Simulation summary

LDA run on titanium oxide TiO2 in P4_2/mnm, no. 136, same cell size and shape as SnO2 finished: c44 = 90.30 GPa, ν_VRH = 0.179, longitudinal acoustic velocity (polycrystalline average) = 7.481 km/s, speed of sound (shear waves, polycrystal) = 4.678 km/s, elastic-constant Debye temperature TD = 671.5 K; vs measured: unstrained TiO2 (P42/mnm): C44 123.8 GPa (single crystal, 300 K); unstrained TiO2 (rutile, P42/mnm): Poisson's ratio 0.27 (ceramic, fully dense), longitudinal speed of sound 9.2 km/s (single crystal, 298 K, Hill average from single-crystal constants, Brillouin scattering), transverse speed of sound 5.04 km/s (isotropic polycrystalline average), Debye temperature 758 K (single crystal, calorimetric, low-temperature limit, helium range)
rev-vdW-DF2 run on hafnium telluride HfTe2 in P-3m1, no. 164 finished: electronic density of states near the Fermi level (within about 0.2 eV) = 0.231 states/eV per atom, ⟨vF⟩ = 4.171 10⁵ m/s, G_Hill = 19.88 GPa, aggregate Young's modulus Y (VRH) = 48.34 GPa, c11 = 82.69 GPa, c12 = 16.68 GPa
PBEsol run on RuNiAl2 intermetallic in Fm-3m, no. 225 finished: c44 = 124.3 GPa, ν_VRH = 0.295, longitudinal acoustic velocity (polycrystalline average) = 6.702 km/s, speed of sound (shear waves, polycrystal) = 3.611 km/s, elastic-constant Debye temperature TD = 517.9 K
PBEsol run on GeSi5C6 in P31m finished: enthalpy of formation = -0.16 eV/atom
HSE06+D3(BJ) run on WZ InAs finished: theoretical Eg^dir = 0.514 eV; vs measured: InAs (wurtzite, P63mc): band gap 0.48 eV (nanostructure, 10 K, polarized photocurrent spectroscopy)
mBJ run on magnesium cadmium zinc telluride Mg3CdZn4Te8 in Pm, no. 6 finished: hole effective mass (harmonic mean over directions) = 0.467 m_e
HSE06@PBE run on Pb2SSe, free-standing 2D crystal, uniaxial strain εyy = -2%, y in-plane and ⊥ shortest lattice vector (remark: doubtful) finished: ionization potential = 4.63 eV
rigid-ion Morse (force field) run on cubic pyrochlore Sc2Ge2O7, biaxial ε∥ = -1.6%, (111) plane finished: V/N = 10.3 Å³ per atom
r2SCAN run on Ni4GeSi3 in Pm, +3% biaxial strain in the (001) plane, other dimensions held finished: electronic density of states near the Fermi level (within about 0.2 eV) = 0.269 states/eV per atom
HSE06 run on sinoite (Si2N2O), under biaxial strain of +3% in the (010) plane, other dimensions fixed finished: theoretical Eg^dir = 5.824 eV
PBEsol run on V5HfCN5 in P3m1, no. 156 finished: electronic density of states near the Fermi level (within about 0.4 eV) = 0.705 states/eV per atom
HSE06@PBE run on Ba2HgB2O6 in R-3m, at 8 GPa finished: theoretical band-gap energy = 3.51 eV
PBE run on ScTaIn2 intermetallic in Cmmm, no. 65 finished: electronic density of states near the Fermi level (within about 0.4 eV) = 0.646 states/eV per atom
PBE run on hafnium zirconium vanadium nitride Hf2ZrVN4 in Pmm2, no. 25, same cell size and shape as Hf2ZrTiN4 finished: electronic density of states near the Fermi level (within about 0.2 eV) = 0.464 states/eV per atom
LDA run on CaFCl in F-43m, no. 216 (remark: doubtful) finished: static k value = 14.0
Tersoff (force field) run on GeSi2 in I-4m2, no. 119, under uniaxial strain of +2% in the [001] direction finished: lowest optical phonon frequency at Γ (imaginary shown as negative) = 150.8 1/cm
r2SCAN run on Ta2CAl in R-3m, no. 166 finished: V/N = 14.6 Å³ per atom
r2SCAN run on TiZrO4 in Cmmm finished: enthalpy of formation = -3.51 eV/atom; vs measured: TiZrO4 (orthorhombic alpha-PbO2 type, disordered, Pbcn): formation enthalpy -2015 kJ/mol (powder, 298 K, oxide-melt solution calorimetry with tabulated oxide enthalpies)
PBEsol run on hafnium zirconium titanium oxide HfZrTi2O8 in Pmm2, no. 25, under uniaxial strain of +1.2% in the [001] direction finished: lowest optical phonon frequency at Γ (imaginary shown as negative) = -140.6 1/cm
r2SCAN run on BN in F-43m, -1.6% biaxial strain in the (001) plane finished: energy relative to the unstrained structure = 9.289 meV atom⁻¹, mean in-plane stress (negative in compression) = -15.72 GPa
PBEsol run on scandium gallium aluminum nitride ScGa2AlN4 in P-42m, no. 111, at p = 12 GPa finished: lattice parameter along the a axis = 4.494 Å, c = 4.416 Å, density ρ = 4.979 g/cm³, average nearest-neighbour interatomic distance = 1.903 Å, distance from gallium to the closest atom in its first coordination shell = 1.928 Å, d_max from Ga to its first coordination shell = 1.928 Å
PBE run on Ni in Fm-3m, +1.5% biaxial strain in the (001) plane, other dimensions held finished: net spin moment = 0.66 μB/atom; vs measured: unstrained Ni (fcc, Fm-3m): saturation moment per atom 0.61 μB (0 K)
MACE-MPA-0 (machine-learned potential) run on SnGeSe2, sheet finished: lowest optical phonon frequency at Γ (imaginary shown as negative) = 55.43 1/cm
PBEsol run on BiInSe2Te, free-standing 2D crystal, strained +1% along both in-plane axes (remark: doubtful) finished: ionization potential = 5.80 eV